Calculated properties

| formula | symmetry | case | method | remark | result | measured |
|---|---|---|---|---|---|---|
| Ba2LaO6Zr | No. 12 | neutral O vacancy (V_O) (3-fold site), 30-atom supercell, elemental reference states | GGA-PBEsol | - | formation energy -0.1 eV | - |
| Cu7Zn | No. 225 | - | OFR2 | - | density of states within about 0.4 eV of the Fermi level 0.292 states/eV per atom | - |
| Ca2PdRh | No. 225 | neutral interstitial H atom (H_i), 32-atom supercell, elemental reference states | OFR2 | doubtful: it includes the strain energy of another functional's geometry | formation energy -0.8 eV | - |
| titanium(II) telluride (TiTe) | No. 62 | (110) slab, d_slab = 9.7 Å | MGGAC | - | calculated band gap 0.0 eV | - |
| AsCMo3 | No. 63 | - | GGA-PBEsol | - | density of states within about 0.4 eV of the Fermi level 0.718 states/eV per atom | - |
| Cs2ZrCl4Br2 | C2/m | neutral Br vacancy, 36-atom cell | r2SCAN+rVV10 | - | net spin moment of the cell 1 μB; largest spin moment on one atom 0.495 μB | - |
| In2Ni5Sn | No. 65 | - | r²SCAN | doubtful: the average over energy may be far from the value at the Fermi level itself, and can even change the other way | density of states within about 0.4 eV of the Fermi level 0.602 states/eV per atom | - |
| C3HfTa2V | No. 160 | neutral Hf antisite on the vanadium site (Hf_V), 28-site supercell | r²SCAN | - | density of states within about 0.4 eV of the Fermi level 0.499 states/eV per atom | - |
| Ba2O6SnZr | No. 225 | substitutional Bi impurity at the Sn site (Bi_Sn), substitution level 1/4 | r²SCAN | - | calculated widest gap near the Fermi level 1.571 eV; calculated gap between filled and empty levels 0.000 eV | undoped BaZr0.5Sn0.5O3 (alloy, Pm-3m): band gap 4.2 eV (UV-vis diffuse reflectance at room temperature) |
| Bi2O5Ti | No. 36 | - | HSE06 | - | lattice constant a 16.08 Å; lattice constant b 5.636 Å; lattice constant c 5.660 Å | - |
| Mg3Au2In | Pmc21 | Pb substituting for In, 1 in 4 | PET-OMat-S (machine-learned potential) | - | substitution energy 0.3 eV | - |
| CoCuInNb | No. 216 | - | MACE-MPA-0 (machine-learned potential) | - | lowest optical phonon at the zone centre (negative if imaginary) 114.0 cm⁻¹ | - |
| AuPd8Sn6 | No. 148 | - | GGA-PBEsol | without LO-TO splitting | highest zone-center phonon 194 cm-1 | - |
| InLa2Rh2 | No. 64 | - | SevenNet-l3i5 (machine-learned potential) | doubtful: it relaxed to a cell whose proportions differ from the given one's by over 8% | elastic Debye temperature 151.7 K | - |
| Al5Co4Nb | No. 123 | neutral Co antisite on the Al site (Co_Al) (site 1 of 3), 40-site supercell | AM05 | - | density of states within about 0.4 eV of the Fermi level 0.623 states/eV per atom; spin polarisation near the Fermi level -11.64 %; net spin moment of the cell 3.406 μB; largest spin moment on one atom 1.624 μB | - |
| FrLiTe | P4/nmm | - | HSE06 | - | lattice constant a 5.073 Å; lattice constant c 8.519 Å; density 5.416 g/cm³; mean distance to the nearest neighbour 3.221 Å; mean distance from Li to its 4 nearest neighbours 2.912 Å | - |
| SbTi5 | No. 65 | (010) slab, d_slab = 19.5 Å | r²SCAN | - | surface energy 2.3 J/m2 | - |
| SiTa | No. 62 | - | v2-sregTM | - | density of states within about 0.4 eV of the Fermi level 0.512 states/eV per atom | - |
| Br6Ga2Ra | - | neutral Ra vacancy (V_Ra) in a sheet, 36-site supercell | MS1 | - | electron affinity 6.3 eV | - |
| RuB | P63/mmc | (10-10) surface, 7.4 Å film | r²SCAN | - | work function 5.0 eV | - |
| Fe2Ir3Zn | No. 123 | (110) slab, d_slab = 3.8 Å | r²SCAN | doubtful | work function 5.0 eV | - |
| S7SeSn2Zr2 | No. 156 | substitutional Br impurity at the S site (Br_S) (site 5 of 7), 14.3% Br substitution | optB86b-vdW | - | calculated gap between filled and empty levels 0.000 eV | - |
| Sr2CdO3 | P-3m1 | (10-10) surface, 15.4 Å film | LDA | doubtful: the cells may differ in a second way, such as a distortion that only some of them made, so their differences needn't come from the stated change | ionization potential 3.9 eV | - |
| GeSiV | No. 151 | - | r2SCAN+rVV10 | - | calculated band gap 0.0 eV | - |